{"formula": "copper aluminum oxide (CuAlO2)", "sg": "No. 119", "xc": "r²SCAN", "mean atomic volume [Å³ per atom]": 12.5, "experimental value": "CuAlO2 (R-3m): volume = 10.04 Å³/atom (diffraction)"}
{"formula": "LuSCl", "sg": "P21/c", "xc": "HSE", "theoretical minimum direct band gap [eV]": 3.83}
{"formula": "rock-salt zirconium nitride", "sg": "No. 225", "xc": "HSE", "ρ [g/cm³]": 7.36, "experimental value": "density = 7.3 g/cm³ (cubic, 293 K)"}
{"formula": "K2Tl2Al3F13", "sg": "No. 10", "xc": "a learned potential, on a structure that the potential relaxed and DFT didn't", "MLIP-relaxed volume (no DFT relaxation) [Å³ per atom]": 14.38, "MLIP formation energy (MLIP-relaxed structure, no DFT relaxation) [eV per atom]": -3.337, "ML-potential decomposition energy (negative if stable, structure relaxed by the potential and not by DFT) [meV/atom]": 32}
{"formula": "CsInTe2", "sg": "I4/mcm", "xc": "HSE", "magnetization M [μB per atom]": 0.00}
{"formula": "KMo2O4", "sg": "No. 2", "xc": "r2SCAN+rVV10", "mean atomic volume [Å³ per atom]": 13.3}
{"formula": "Bi2GeO4F2", "sg": "No. 139", "xc": "GGA-PBE", "magnetization M [μB per atom]": 0.00}
{"formula": "PtBi2", "sg": "P-3m1", "xc": "r2SCAN+rVV10", "magnetization M [μB per atom]": 0.00}
{"formula": "KLiTiF6", "sg": "No. 129", "xc": "r2SCAN+U", "ρ [g/cm³]": 2.77, "signed distance to the hull of all other phases (positive above) [meV/atom]": 10}
{"formula": "ZrMn2C2", "sg": "No. 164", "xc": "r²SCAN", "mean atomic volume [Å³ per atom]": 10.9}
{"formula": "LaFeSi", "sg": "P4/nmm", "xc": "r²SCAN", "magnetization M [μB per atom]": 0.00}
{"formula": "SrTiSi2O7", "sg": "No. 63", "xc": "r²SCAN", "E_form [eV per atom]": -3.22}
{"formula": "Sr2TiReO6", "sg": "No. 87", "xc": "r2SCAN+U", "theoretical band gap [eV]": 0.00}
{"formula": "Lu2NiOs3", "sg": "No. 194", "xc": "GGA-PBE", "magnetization M [μB per atom]": 0.00}
{"formula": "SmGa", "sg": "No. 63", "xc": "PBEsol with Hubbard-I f levels", "theoretical energy gap within Hubbard-I (either gapless or with a 4f level as a gap edge) [eV]": 0.0}
{"formula": "BaCuTeF", "sg": "No. 129", "xc": "r2SCAN+rVV10", "ρ [g/cm³]": 6.40, "signed distance to the hull of all other phases (positive above) [meV/atom]": -13, "E_coh [eV per atom]": 4.60}
{"formula": "LiVO2", "sg": "No. 12", "xc": "r2SCAN+U", "ρ [g/cm³]": 4.17, "signed distance to the hull of all other phases (positive above) [meV/atom]": -46, "experimental value": "LiVO2 (R-3m): density = 4.4 g/cm³"}
{"formula": "TiNiSi", "sg": "No. 189", "case": "compare: structure", "xc": "PBEsol against the same structure", "PBEsol energy relative to the lower-energy structure in its trial report [meV/atom]": 40}
{"formula": "KB3H", "sg": "No. 139", "xc": "r²SCAN", "ρ [g/cm³]": 1.84, "signed distance to the hull of all other phases (positive above) [meV/atom]": -94, "E_coh [eV per atom]": 4.66}
{"formula": "Ti2VFe3C", "sg": "No. 141", "xc": "r²SCAN", "mean atomic volume [Å³ per atom]": 12.3}
{"formula": "Sc2V3Si4", "sg": "P21/c", "xc": "r²SCAN", "E_form [eV per atom]": -0.78}
{"formula": "SmAgB4O8", "sg": "P21212", "xc": "r²SCAN", "E_form [eV per atom]": -2.55}
{"formula": "CaZn2P2", "sg": "No. 164", "xc": "HSEsol", "theoretical minimum direct band gap [eV]": 1.88, "ρ [g/cm³]": 4.14, "signed distance to the hull of all other phases (positive above) [meV/atom]": -109}
{"formula": "SrPtTe", "sg": "F-43m", "xc": "GGA-PBE", "magnetization M [μB per atom]": 0.00}
{"formula": "LiCoF4", "sg": "No. 30", "xc": "r2SCAN+U", "mean atomic volume [Å³ per atom]": 10.5, "experimental value": "LiCoF4 (P21/c): volume = 10.65 Å³/atom (diffraction)"}
{"formula": "CeBe2C2", "sg": "No. 70", "xc": "GGA-PBE", "bulk modulus K [GPa]": 161}
{"formula": "Li3Tc3Ir4Pd2", "sg": "P-6m2", "xc": "r²SCAN", "ρ [g/cm³]": 12.90, "total density of states (TDOS) at E_F [per eV per atom]": 0.61}
{"formula": "KAuTe", "sg": "No. 194", "xc": "PBE+D3", "magnetization M [μB per atom]": 0.00}
{"formula": "NaFe2O4", "sg": "No. 82", "xc": "r2SCAN+U", "theoretical minimum direct band gap [eV]": 1.04}
{"formula": "HfZrNi4Si4", "sg": "No. 123", "xc": "r²SCAN", "magnetization M [μB per atom]": 0.00}
{"formula": "Li3Al2(PO4)3", "sg": "No. 5", "xc": "an optimally tuned hybrid", "theoretical band gap [eV]": 9.24}
{"formula": "CsFeSi2O6", "sg": "No. 1", "xc": "r2SCAN+U", "ρ [g/cm³]": 3.52}